crystal, space group, system, theory, remark, result, experimental value
Dy3TlS (dysprosium thallium sulfide), "Pnma, No. 62", (103) slab, r2SCAN+rVV10, -, work function 3.30 eV, -
Ca2Co(SO3)3, "P-1, No. 2", -, Boltzmann equation in r2SCAN+U, without scattering by spins, "lattice thermal conductivity anisotropy κ_max/κ_min at 300 K (r2SCAN+U) 1.41; lowest directional κ_L at 300 K (r²SCAN+U) 1.55 W/m·K; directionally averaged κ_L at 300 K (BTE, r2SCAN+U) 1.94 W/m·K", -
LuRhO3 (lutetium rhodium oxide), "Pnma, No. 62", -, HSE06, -, calculated min. direct gap 2.79 eV, "band gap 2.2 eV (perovskite, approximate value)"
Al2SiTe, "I-42d, No. 122", -, HSE06, -, atomic volume 26.4 A^3/atom, -
Ba3Tm4O9 (barium thulium oxide), "R3, No. 146", -, r2SCAN, -, electronic dielectric permittivity ε_el (r2SCAN meta-GGA) 3.91, -
intermetallic CaPdIn, "Pnma, No. 62", -, r2SCAN+rVV10, -, ΔH_f -0.76 eV atom⁻¹, -
pyrochlore Gd2Zr2O7, -, -, "r2SCAN with the gap of HSE06, with independent particles", -, extinction coefficient κ of the film at a wavelength of 193 nm 0.40; optical constant n of the film at a wavelength of 193 nm 2.84, -
Ta4C3 (tantalum carbide), "R3m, No. 160", -, r2SCAN, -, atomic volume 12.3 A^3/atom, -
BiScO4 (bismuth scandium oxide), "P2/c, No. 13", -, r2SCANh, -, static ε_r 16.5, -
Ge4Te3Se, "R3m, No. 160", -, r2SCAN+rVV10, -, shear modulus of elasticity 26 GPa; modulus of elasticity in tension 64 GPa, -
Mn7Ni9, I4/mmm, -, r2SCAN+DMFT at 600 K with a fixed double counting, -, resistivity change with the assumed scattering rate scaled by 0.1 4 %; DMFT power factor in the paramagnetic state at 600 K 1.3 μW/(cm K²); paramagnetic DMFT electronic thermal conductivity at 600 K 12.5 W/m·K, -
InAs (indium arsenide), -, -, r2SCAN+rVV10, -, shear modulus of elasticity 29 GPa; modulus of elasticity in tension 74 GPa, "shear modulus 30.5 GPa (isotropic average), Young's modulus 74 GPa"
Cs2KMoF6 (cesium potassium molybdenum fluoride), "Fm-3m, No. 225", -, r2SCAN+U, -, ΔH_f -3.04 eV atom⁻¹, -
(114)-oriented intermetallic Au4Pb3 surface, "Cmcm, No. 63", -, r2SCAN, -, work function 4.31 eV, -
Sr2SiS4, "P21, No. 4", -, HSE06, -, calculated E_gap 3.98 eV, "Sr2SiS4 (P21/m): optical gap 4.35 eV (roughly, the onset of absorption, at an unstated temperature, by diffuse reflectance, on a powder)"
FeV2O6 (iron vanadium oxide), "C2/m, No. 12", -, HSE06, -, atomic volume 13.2 A^3/atom, -